Calculated properties

At the BEEF-vdW level, tetragonal TiBaLi2O4 (I-42m, tetragonal) shows a mean atomic volume of 14 A^3/atom. According to HSE06, tetragonal AuNb8 (I4/mmm, tetragonal) has a mean atomic volume of 18 A^3/atom. Measurements on In2Ag (I4/mcm) find a volume of 22.17 Å³/atom (diffraction). At the MACE-MPA-0 (machine-learned potential) level, hexagonal In2Ag (P6_3/mmc, hexagonal) shows a mean atomic volume of 23 A^3/atom. At the LDA level, InCl2I (C2/m) shows a mean atomic volume of 33 A^3/atom. At the PET-MAD-S 1.6 (machine-learned potential) level, Mg2Zn3S4Se (I-4m2) shows a mean atomic volume of 21 A^3/atom. According to PBEsol, tetragonal CaCs2Cl4 (I4/mmm, tetragonal) has a mean atomic volume of 34 A^3/atom. At the SG4 level, hexagonal AlB2 (aluminum diboride) (P6/mmm, hexagonal) (uniaxial strain ∥ [11-20]: +1.2%) shows a mean atomic volume of 9 A^3/atom. According to SevenNet-0 (machine-learned potential), GaAlS3 (Cc) has a mean atomic volume of 22 A^3/atom. According to r2SCAN, cubic Zn2AgHf (F-43m, cubic) has a mean atomic volume of 17 A^3/atom. According to r2SCAN+D4, CuBSSe (I212121) has a mean atomic volume of 15 A^3/atom. According to TM, tetragonal Sr4SbTe2Cl (I4/mmm, tetragonal) ((100) plane strained biaxially by -2.4%) has a mean atomic volume of 34 A^3/atom. According to HSE06, Ag2PbSiS2Se2 (C2) has a mean atomic volume of 24 A^3/atom. According to r2SCAN+D3(BJ)-ATM, monoclinic Bi2HfBaO8 (C2/m, monoclinic) has a mean atomic volume of 16 A^3/atom. In the lab, K2PdF6 (P-3m1) shows a volume of 14.68 Å³/atom (diffraction). At the r2SCAN level, K2PdF6 (P-3m1) shows a mean atomic volume of 14 A^3/atom. At the r2SCAN+D3(BJ) level, cubic Mg2SiSe4 (Fd-3m, cubic) shows a mean atomic volume of 22 A^3/atom. At the r2SCAN level, monoclinic Tl2Li3Br5 (C2/m, monoclinic) ((001) plane strained biaxially by -0.5%) shows a mean atomic volume of 28 A^3/atom.